## C6H7N3O3 [No. 14], biaxial ε_∥ = -0.8%, (001) plane
optB88-vdW results
hole effective mass (harmonic mean over directions): 5.532 m_0

## FePt6Au [No. 139]
DFT (PBEsol) results
D(E) averaged from about 0.4 eV below to about 0.4 eV above E_F: 1.114 states/eV per atom
maximum spin magnetic moment on a single atom: 3.217 Bohr magnetons

## WCu3Al2 [No. 194]
DFT (PBEsol) results
remark: without LO-TO splitting
highest-frequency Γ mode without LO–TO splitting: 360 cm-1

## Cu2NiSn [No. 123], under uniaxial strain of -3% in the [110] direction
rMS-RPBEl results
mean atomic volume: 13.3 A^3/atom
measured: unstrained Cu2NiSn (Fm-3m): volume 13.26 Å³/atom (diffraction)